monazite-type CeVO4 (P21/c): calculated and measured properties

Volume. Calculations give 13.59 Å³/atom with r²SCAN+U. In the lab it is 13.61 Å³/atom (diffraction).